1. B2NP [R3m, rhombohedral], +2% biaxial strain parallel to (0001): B3LYP calculated band gap 2.2 eV
2. PbSnS2 [R-3m]: PET-OMat-S (machine-learned potential) volume 26 Å³/atom
3. bcc Sn [Im-3m]: MACE-MPA-0 (machine-learned potential) volume 27 Å³/atom [observed: Sn (I41/amd): volume 27.06 Å³/atom (298 K, diffraction)]
4. demicheleite-(Br) (bismuth sulfide bromide) [Pnma, orthorhombic], -1.2% [001] uniaxial strain: PBE+D3(BJ) effective mass of electrons 0.39 m0